Benchmark for Pr2Fe2O3Se2 (I4/mmm)

Lattice constant a
- calculated, DFT-PBEsol: 3.938 Å
- measured: 4.047 Å (powder X-ray diffraction)
- measured: 4.044 Å (powder, 295 K, X-ray Rietveld refinement)
- measured: 4.045 Å

Lattice constant c
- calculated, DFT-PBEsol: 17.91 Å
- measured: 18.448 Å (powder, 295 K, X-ray Rietveld refinement)